DFT results

| formula | space group | method | remark | result | experiment |
|---|---|---|---|---|---|
| FeRh3 | I4/mmm | r2SCAN | - | avg. Bader charge (Fe) 0.77 e; avg. Bader charge (Rh) -0.26 e | - |
| Ba₂Rh₃O₈ | C2/m, monoclinic | r2SCAN | - | Ba 5p orbital occupancy per atom 5.8; centroid of the occupied Ba 5p PDOS (E_VBM = 0) -11.61 eV; Rh 4d orbital occupancy per atom 7.0; centroid of the occupied Rh 4d PDOS (E_VBM = 0) -3.21 eV; O 2p orbital occupancy per atom 5.0; centroid of the occupied O 2p PDOS (E_VBM = 0) -3.71 eV | - |
| CsCuPSe₃ | P2₁/c, monoclinic | r2SCAN | - | r2SCAN band gap without spin-orbit coupling 1.57 eV | band gap = 2.44 eV (powder, 295 K, diffuse reflectance) |
| RbAlTi₃O₈ | Cm, monoclinic | r2SCAN | - | Rb 4p orbital occupancy per atom 6.0; centroid of the occupied Rb 4p PDOS (E_VBM = 0) -8.93 eV; Al 3p orbital occupancy per atom 0.6; centroid of the occupied Al 3p PDOS (E_VBM = 0) -3.62 eV; Ti 3d orbital occupancy per atom 1.9; centroid of the occupied Ti 3d PDOS (E_VBM = 0) -3.22 eV | - |
| niobium oxydiiodide (NbOI₂) | C2, monoclinic | r²SCAN+rVV10 | - | me* along b 0.47 m_0; electron effective mass along the c axis 0.80 m_0; effective mass of electrons normal to the (100) plane 12 m_0 | - |
| Ti₃GaC | P4/mbm, tetragonal | r2SCAN | - | CIE 1976 lightness 77; CIE 1976 a* coordinate -2; CIE 1976 b* coordinate -3; metric chroma C*ab 4 | - |
| Li3Sm2YTe6 | C2/m | r²SCAN+rVV10 | - | ΔHf -1.53 eV atom⁻¹ | - |
| Na₆MnCl₈ | Fm3̄m, cubic | r²SCAN+U | - | volume scaling exponent of the magnetic moment 0.00; bulk modulus −V(∂P/∂V) 23.7 GPa | - |
| CaVF₆ | P1̄, triclinic | r²SCAN+U | - | G 14.6 GPa; Young's modulus (Y) 27.5 GPa; negative ratio of transverse to axial strain -0.05; crystal density 2.83 g/cm³; bulk modulus −V(∂P/∂V) 4.9 GPa; universal anisotropy 8.4 | - |
| LaMgCu₂ | Pmmn, orthorhombic | r2SCAN | - | unscreened Drude plasma energy 3.90 eV; smallest principal Drude plasma energy ħω_p 3.00 eV; lowest plasmon excitation energy 11.83 eV; plasmonic FOM (−Re ε/Im ε) at 633 nm 0.35; solar absorptance at zero transmittance 38 %; visible light transmission (VLT) through a 10 nm film 31 % | - |
| La6GeP2Se3 | C2/m | r²SCAN+rVV10 | - | average interband contribution to Im(ε) in the 800–2500 nm range 2.9 | - |
| TiV₂Cu | P4mm, tetragonal | r2SCAN | - | unscreened Drude plasma energy 2.77 eV; smallest principal Drude plasma energy ħω_p 2.38 eV; lowest plasmon excitation energy 15.08 eV; solar absorptance at zero transmittance 41 %; visible light transmission (VLT) through a 10 nm film 18 %; hyperbolic spectral bandwidth Δ(ħω) 0.00 eV | - |
| barium tellurate (BaTeO₄) | Pbcn, orthorhombic | r2SCAN | - | volume per atom 17.2 Å³/atom | BaTeO4 (P21/c): volume = 16.71 Å³/atom (295 K, diffraction) |
| Zr₄InSnN₂ | P6̄m2, hexagonal | r2SCAN | - | calculated electronic band gap Eg with SOC included 0.00 eV | - |
| TlCu(SO4)2 | P-3 | r2SCAN | - | volume per atom 13.6 Å³/atom | - |
| CsBaMnO₄ | Pnma, orthorhombic | r²SCAN+U | - | hole effective mass along [010] 3.6 m_0; mh* (∥ a) 9.8 m_0; m*h,∥c 16 m_0 | - |
| Ba2TeSe | Pmmn | r²SCAN+rVV10 | - | ΔHf -2.24 eV atom⁻¹ | - |
| AlWO4 | Cmmm | r²SCAN+U | - | elastic constant C44 172 GPa; elastic constant C55 129 GPa; elastic constant C66 80.0 GPa | - |
| ordered SrMg₁.₅Zn₀.₅ | R3̄m, rhombohedral | r2SCAN | - | average interband contribution to Im(ε) in the 800–2500 nm range 37 | - |
| calcium zirconium trioxide (CaZrO₃) | Pbam, orthorhombic | r2SCAN | - | rate of change of the band gap with pressure 21.2 meV/GPa; calculated band gap volume deformation potential -3.43 eV; calculated logarithmic volume derivative of the minimum direct bandgap -3.48 eV; bulk modulus −V(∂P/∂V) 162 GPa | CaZrO3 (GdFeO3-type perovskite, Pnma): bulk modulus = 154 GPa (isothermal, from high-pressure compression) |
| Cs₂YPaSe₄ | P2/m, monoclinic | r²SCAN+rVV10 | - | maximum integrated spin magnetization within an atomic sphere 1.35 Bohr magnetons | - |
| MgRhBi | F4̄3m, cubic | r2SCAN | - | CIE 1976 lightness 74; CIE 1976 a* coordinate -3; CIE 1976 b* coordinate 13; metric chroma C*ab 13 | - |
| C₇H₇ClO₄ | P1̄, triclinic | r²SCAN+rVV10 | - | valence-band hole effective mass at an angle of 3° to a 1.9 m_0; effective hole mass along a direction 4 degrees from the crystallographic b axis 16 m_0 | - |
| HgCdS2 | R3m | r²SCAN+rVV10 | - | zz component of the Cd electric-field-gradient tensor in its principal axis system 0.60 ×10²¹ V/m²; Cd-site field-gradient asymmetry parameter 0.00 | - |
| LaRhCu₄ | Cmmm, orthorhombic | r2SCAN | - | absorptive part of the interband relative permittivity at 3 eV 11; absorptive part of the interband relative permittivity at 5 eV 6.2 | - |
| YZrRhCu | F-43m | r2SCAN | - | Y 4d PDOS at EF (states/eV/Y atom) 0.58; Zr 4d PDOS at EF (states/eV/Zr atom) 1.31; Rh 4d PDOS at EF (states/eV/Rh atom) 0.36; Cu 3d PDOS at EF (states/eV/Cu atom) 0.13 | - |
| SrCaMg2 | Fm-3m | r2SCAN | metallic, and in good metals electrons carry most of the heat | bulk/shear modulus ratio 1.75; longitudinal sound velocity 4.38 km s⁻¹; transverse sound velocity 2.50 km s⁻¹; average sound velocity 2.77 km s⁻¹; Debye temperature (ΘD) 255 K; minimum lattice contribution to the thermal conductivity 0.50 W m⁻¹ K⁻¹ | - |
| MgAl₂Se₄ | I4̄, tetragonal | r²SCAN+rVV10 | - | G 21.5 GPa; Young's modulus (Y) 54.7 GPa; negative ratio of transverse to axial strain 0.27; crystal density 3.72 g/cm³; bulk modulus −V(∂P/∂V) 40.4 GPa; universal anisotropy 1.3 | - |
| SrPbCdO₄ | P2/m, monoclinic | r2SCAN | - | me* (DOS) 0.28 m_0; effective density of states for electrons at T = 300 K 3.8e+18 cm^-3; energy of the next conduction band above the lowest one 1.54 eV; valence-band hole effective mass 3.9 m_0; density of states effective mass of holes 9.8 m_0; effective valence band density of states (300 K) 7.7e+20 cm^-3 | - |
| Y2CoZn3 | Cm | r2SCAN | - | Y 4d orbital occupancy per atom 2.5; normalized first moment of the occupied Y 4d projected density of states about EF -1.95 eV; Co 3d orbital occupancy per atom 7.8; normalized first moment of the occupied Co 3d projected density of states about EF -2.21 eV; Zn 3d orbital occupancy per atom 9.9; normalized first moment of the occupied Zn 3d projected density of states about EF -7.28 eV | - |
| ScZr₂AgN | P4/mmm, tetragonal | r2SCAN | - | maximum ρλ over the transport axes 25.6 ×10⁻¹⁶ Ω m² | - |
| RaEuHfSnO6 | F-43m | r2SCAN | - | nearest-neighbour bond length d(Sn–O) 2.07 Å; nearest-neighbour bond length d(Hf–O) 2.08 Å; nearest-neighbour bond length d(Eu–O) 2.93 Å; nearest-neighbour bond length d(Ra–O) 2.93 Å | - |